Q: What does HSE06 give for HfTiO4 in Pmma?
A: The calculated smallest direct gap is 3.668 eV.

Q: What does HSE06+D3(BJ) give for the (0001) face of alpha-quartz silicon(IV) oxide (5.5 Å thick layer)?
A: The calculated smallest direct gap is 5.381 eV.
When bulk SiO2 (P42/mnm) is measured, the optical gap is 8.75 eV (single crystal, 290 K, optical absorption threshold).

Task: estimate the r2SCAN result for the (11-20) face of AgTaO3 (silver tantalate) in R-3c (8.2 Å thick layer).
Answer: calculated smallest direct gap 2.193 eV

Q: What does PBE+D3(BJ) give for a two-dimensional structure of ordered WSe1.5Te0.5 in C2/m (1 ML)?
A: The calculated smallest direct gap is 1.472 eV.